First-principles data

[HSE06] Sc3RhGaAl2SnGe [No. 44]: computed band gap = 0.0 eV
[r2SCAN] Ca4Ni4Si3Ge [R3], +4.5% biaxial strain in the (0001) plane, other dimensions held: D(E) averaged from about 0.4 eV below to about 0.4 eV above EF = 0.379 states/eV per atom, elastic strain energy = 40.28 meV per atom, average in-plane stress (tensile positive) = 6.712 GPa
[rVV10] MnC18N5H16O4 [No. 2], +4.5% uniaxial strain parallel to [001]: lowest optical-branch frequency at the BZ center (negative for an imaginary mode) = 33.22 cm-1
[PET-OMAD-S (machine-learned potential)] MgCdPt3Si [No. 160]: volume per atom = 16 A^3/atom
[r2SCAN] Cr5Ir [No. 123], pressurized to 8 GPa (remark: doubtful): D(E) averaged from about 0.2 eV below to about 0.2 eV above EF = 0.542 states/eV per atom, spin polarisation near the Fermi level = 55.58 %, largest local magnetic moment (spin contribution) = 1.878 μ_B
[HSE06+D3(BJ)] C5H4N2O2 [P21/m], at 2 GPa: volume per atom = 9 A^3/atom; vs measured: C5H4N2O2 (P21/m) at ambient pressure: volume = 10.17 Å³/atom (293 K, diffraction)
[RPA@PBEsol] CrNiAl2 [No. 123] (remark: doubtful: it includes the strain energy of another functional's geometry): formation enthalpy = -0.3 eV atom⁻¹
[MACE-MPA-0 (machine-learned potential)] MnRhCoAl [No. 111]: volume per atom = 13 A^3/atom